First-principles data

Crystal  Symmetry  System  Functional  Remark  Result  lab value
hexagonal BaCaGa₂Si₂  P6₃/mmc, No. 194  neutral point defect V_Ga, 36-atom cell, from the pure elements  DFT-HSE06  doubtful: it includes the strain energy of another functional's geometry  energy of formation 1.44 eV  -
rhombohedral HgZn₄STe₄ (112̄0) surface  R3m, No. 160  4.3 Å film  DFT-HSE06  -  γ_surf 0.13 J/m2  -
BaScAs  P4/nmm  -  TM  -  N(E) within ~0.4 eV of E_F 1.032 states/eV per atom  -
monoclinic Zr₂Pt₂Ga (100) surface  C2/c, No. 15  4.4 Å film  DFT-r2SCAN  -  average distance from each atom to its closest neighbor 2.537 Å; distance between the top and bottom atomic planes of the slab 2.621 Å; minimum atomic pair distance r_min 2.518 Å  -
orthorhombic Lu₂ZrO₅ (110) surface  Cmcm, No. 63  7.6 Å film  DFT-HSE06  -  γ_surf 0.85 J/m2  -
triclinic ZnGa₂S₂Te₂  P1, No. 1  neutral point defect Ga_Zn, 35-atom cell, from the pure elements  DFT (LDA)  doubtful: it includes the strain energy of another functional's geometry  energy of formation 0.97 eV  -
hexagonal NiIn₆Bi₂ (101̄0) surface  P6̄2m, No. 189  13.8 Å film  HISS  doubtful: it includes the strain energy of another functional's geometry  γ_surf 0.35 J/m2  -
trigonal GaAl₃N₃As (112̄0) surface  P3m1, No. 156  8.2 Å film  DFT-r2SCAN  -  γ_surf 0.64 J/m2  -
monoclinic Zr₃Nb₄N₇  Cm, No. 8  neutral point defect V_Zr (site 2 of 3), 42-atom cell  HISS  -  N(E) within ~0.4 eV of E_F 0.119 states/eV per atom  -
orthorhombic Mo₂S₃Te  Pmc2₁, No. 26  nanosheet, 3 layers  DFT-HSE06  doubtful  work function φ 6.38 eV  -
cubic BaPtGa (001) surface  P2₁3, No. 198  3.4 Å film  AM05  doubtful  N(E) within ~0.2 eV of E_F 0.752 states/eV per atom  -
trigonal KRhSe₂  P3̄m1, No. 164  -  DFT-r2SCAN  -  enthalpy of formation -0.87 eV per atom  -
tetragonal AgGaS₂  -  point defect Zr_Ga, 25% Zr  DFT-PBEsol  doubtful: the moment doesn't fit the electron count, so bands are partly filled on this k-mesh  net spin magnetisation per cell 0.762 μB; largest single-site spin moment (m_max) 0.319 μB  -
TaP  I41md  As substituting for P, 1 in 18  DFT-r2SCAN  -  substitution energy 0.86 eV  -
monoclinic W₂P₃  C2/m, No. 12  -  rev-vdW-DF2  -  N(E) within ~0.4 eV of E_F 0.356 states/eV per atom  -
orthorhombic Cu₂V₂O₇ (010) surface  Fdd2, No. 43  15.2 Å film  HISS  not the ground state  total magnetic moment per atom 0.18 Bohr magnetons per atom  -
orthorhombic BaSr₂RhO₅ (100) surface  Immm, No. 71  7.6 Å film  HSEsol  doubtful: this k-mesh is coarse for a metal  IP 3.87 eV  -
EuI2  P21/c  Cl substituting for I (4-fold site), 1 in 16  DFT-r2SCAN  -  substitution energy -0.88 eV  -
Sr2PdAg  P4/mmm  -  DFT-r2SCAN  -  lattice constant a 3.792 Å; cell parameter along the c axis 7.618 Å  -
tetragonal La₅AgIn₄ (101) surface  P4/mmm, No. 123  10.9 Å film  HSE12  -  N(E) within ~0.2 eV of E_F 0.753 states/eV per atom  -
monoclinic CsRb₃Cd₂Sn₂  Pm, No. 6  -  rMS-RPBEl  doubtful: it includes the strain energy of another functional's geometry  enthalpy of formation -0.18 eV per atom  -
TiS3  P21/m  -  r2SCAN+D3(BJ)  -  calculated largest eigenvalue gap in the neighborhood of the Fermi level 0.496 eV; calculated ε(lowest unoccupied) − ε(highest occupied) 0.496 eV  optical gap 1.07 eV (at an unstated temperature, from the photocurrent's spectrum, on interconnected ribbons)
trigonal Zr₃Ir₂RhAl₃  P31m, No. 157  neutral point defect Al_Zr, 27-atom cell  DFT-r2SCAN  -  N(E) within ~0.4 eV of E_F 0.529 states/eV per atom  -
monoclinic Hf₂Zr₂GaSi  C2, No. 5  -  OFR2  -  atomic volume 19.1 A^3/atom  -
orthorhombic Mo₃ReS₄Se₄  Imm2, No. 44  point defect W_Mo (next to 4 S and 2 Se), 1 in 6  r2SCAN+rVV10  -  lattice constant a 3.223 Å; cell parameter along the b axis 25.55 Å; cell parameter along the c axis 5.623 Å; average bond length at the dopant site (6 nearest neighbors) 2.458 Å; relative variation of the volume per atom 0.058 %  -
wolframite-type ZnWO4  -  B substituting for Zn, 1 in 4  DFT-PBEsol  -  net spin magnetisation per cell 1 μB; largest single-site spin moment (m_max) 0.396 μB  -
RbScTe2  R-3m  (11-20) surface, 4.3 Å film  TASK  -  IP 5.02 eV  -
wurtzite SiC  -  -  GW (G0W0@HSE06)  -  calculated largest eigenvalue gap in the neighborhood of the Fermi level 3.395 eV; calculated ε(lowest unoccupied) − ε(highest occupied) 3.395 eV  band gap 3.2 eV (2H)
triclinic GaB₄As₃PSb  P1, No. 1  -  PET-OMAD-S (machine-learned potential)  -  arithmetic mean of the Voigt and Reuss shear moduli 83.67 GPa; modulus of elasticity (Hill average) 202.2 GPa; highest Γ-point phonon frequency of the simulation cell 699.2 1/cm; energy relative to the composition-weighted average of GaB₄P₄Sb and GaB₄As₄Sb in their I4̄ forms 1.553 meV/atom; Voigt-Reuss-Hill Poisson ratio ν_VRH 0.208; empirically predicted hardness H_V 12.63 GPa  -
orthorhombic RuB₂  -  point defect Si_Ru, 12.5% Si  DFT-r2SCAN  -  lattice constant a 2.881 Å; cell parameter along the b axis 4.631 Å; cell parameter along the c axis 4.000 Å; average bond length at the dopant site (8 nearest neighbors) 2.148 Å; relative variation of the volume per atom -0.720 %  -
fluorite-type PtSn₂  -  point defect Ta_Pt, 1 in 8  DFT-r2SCAN  -  lattice constant a 6.501 Å; average bond length at the dopant site (8 nearest neighbors) 2.836 Å; relative variation of the volume per atom 0.919 %  -
rhombohedral InB₄N₄P  R3m, No. 160  neutral point defect V_B (site 1 of 4), 40-atom cell  DFT-r2SCAN  -  average nearest-neighbor outward relaxation at the defect site -1.353 Å; max. displacement of host atoms 1.466 Å  -